Simulation summary

[BLYP] cubic KNbO3: cell volume per atom = 13.4 A^3/atom; vs expt.: KNbO3 (P4mm): volume = 12.98 Å³/atom (diffraction)
[GGA-PBEsol] NiRu2 intermetallic [I4/mmm]: electronic density of states near the Fermi level (within about 0.2 eV) = 1.202 states/eV per atom, ⟨vF⟩ = 3.814 10⁵ m/s, orientationally averaged unscreened plasma frequency = 6.734 eV, unscreened plasma energy in the basal plane = 7.310 eV, bare c-axis plasma frequency ωp,c = 5.402 eV, directionally averaged resistivity–mean free path product = 4.813 10⁻¹⁶ Ω m²